[DFT-PBEsol] ZrTi2O6 (C2): shortest distance from Zr to its first shell of neighbours = 1.955 Å, longest distance from Zr to its first shell of neighbours = 1.956 Å
[PBE+U] CoZnGeO4 (Pnma): lattice constant a = 10.46 Å, lattice constant b = 6.140 Å, lattice constant c = 5.015 Å
[DFT-PBE] BaCaTi2O6 (P4mm), -1.5% (001) biaxial strain: calculated smallest direct gap = 2.417 eV
[DFT-PBEsol] TiPBr, atomically thin sheet, uniaxially strained in-plane by -3%, normal to a shortest lattice vector: transverse strain in the plane = 0.327 %
[PBE+D3] GaAlNAs (P3m1), -3% biaxial strain in the (0001) plane, other dimensions held (remark: doubtful): density of states at the Fermi level = 0.159 states/eV per atom
[DFT-PBEsol] ScInN2 (P4/mmm), +1% [110] uniaxial strain: mean electron mass = 0.11 electron masses
[PET-OMat-S (machine-learned potential)] Sn (Ia-3): volume = 32.9 Å³ per atom [measured: Sn (I41/amd): volume 27.05 Å³/atom (diffraction)]
[DFT-PBEsol] half-Heusler LiInSn (F-43m): lowest optical phonon at the zone centre (negative if imaginary) = 149.0 cm⁻¹
[DFT (r2SCAN)] Sc7AlN8 (Fmm2): mean electron mass = 0.46 electron masses
[DFT (r2SCAN)] Na4Cd2CS2 (P4/mmm): volume = 20.7 Å³ per atom
[TASK] rock-salt magnesium monosulfide, +1.5% (111) biaxial strain: calculated smallest direct gap = 6.197 eV
[rigid-ion Morse (force field)] BaCaZr2O6 (I-42m): lowest optical phonon at the zone centre (negative if imaginary) = -75.34 cm⁻¹
[DFT-PBE] In4Te2SeS (Cm), -2.25% equibiaxial strain in (100), other strain components zero: mean distance to the nearest neighbour = 2.794 Å, shortest distance from Se to its first shell of neighbours = 2.650 Å, longest distance from Se to its first shell of neighbours = 2.650 Å
[DFT (r2SCAN)] Ba2CuCo2O5 (Immm): net moment = 0.00 μB per atom
[DFT-PBE] Ga3AlN4 (Pmc2_1), +1.5% [100] uniaxial strain: longest distance from N to its first shell of neighbours = 1.991 Å, mean transverse strain = -0.352 %
[DFT-PBEsol] ilmenite zinc tin trioxide: bulk modulus = 162 GPa
[DFT (LDA)] Be2Cu (Fd-3m): density of states within about 0.2 eV of the Fermi level = 0.154 states/eV per atom
[DFT (r2SCAN)] TaNbO5 (P2/m), -1.2% (001) biaxial strain: calculated smallest direct gap = 3.251 eV
[PBE+D3(BJ)] tungsten(IV) sulfide (P6_3/mmc), +0.75% [1-100] uniaxial strain: volume = 17.5 Å³ per atom [measured: unstrained WS2 (P63/mmc): volume 17.68 Å³/atom (diffraction)]
[DFT-PBEsol] GeSi3C3Sn (P3m1): lattice constant a = 3.348 Å, lattice constant c = 11.50 Å, density = 4.635 g/cm³, mean distance to the nearest neighbour = 1.988 Å, shortest distance from Ge to its first shell of neighbours = 2.283 Å, longest distance from Ge to its first shell of neighbours = 2.381 Å
[revPBE+D3(BJ)-ATM] Ta3VO10 (Pm), at p = 2.5 GPa: volume = 13.4 Å³ per atom
[DFT-PBEsol] Hf2ZrTiO8 (P2), -0.8% uniaxial strain along [001]: volume = 13.3 Å³ per atom
[DFT-PBEsol] HfVO4 (P2_1/c): volume = 11.0 Å³ per atom
[HSE06@PBE] Sn3GeO8 (Immm), +1.5% shear strain between [010] and [100]: calculated smallest direct gap = 2.426 eV
[r²SCAN+rVV10] PbSb2Te4 (R-3m): volume = 33.3 Å³ per atom
[PW91] InGa2P2As (P3m1): energy of formation = -0.32 eV per atom
[DFT-PBEsol] In2GeSiO7 (Cm), +1.2% (001) biaxial strain: lattice constant a = 6.680 Å, lattice constant b = 8.875 Å, lattice constant c = 4.800 Å, density = 5.291 g/cm³, mean distance to the nearest neighbour = 1.766 Å, shortest distance from In to its first shell of neighbours = 2.105 Å
[GW (G0W0 from PBE)] Sc2InAlN4 (P4/mmm), on the lattice of Sc2GaAlN4: calculated band gap = 1.72 eV
[HSE06@PBE] HfSn3O6 (P4/mmm), at p = 4 GPa: calculated smallest direct gap = 2.814 eV
[DFT-PBEsol] CaTi2GeO6 (Fm-3m), at p = 6 GPa (remark: doubtful): hole mass (harmonic mean over directions) = 1.247 m_e
[DFT-PBE] ZrAl2Ge (Pmm2): density of states within about 0.2 eV of the Fermi level = 0.393 states/eV per atom
[PET-OMat-S (machine-learned potential)] CsP2BiSe6 (P2_1) (remark: without LO-TO splitting): top optical phonon = 486 cm⁻¹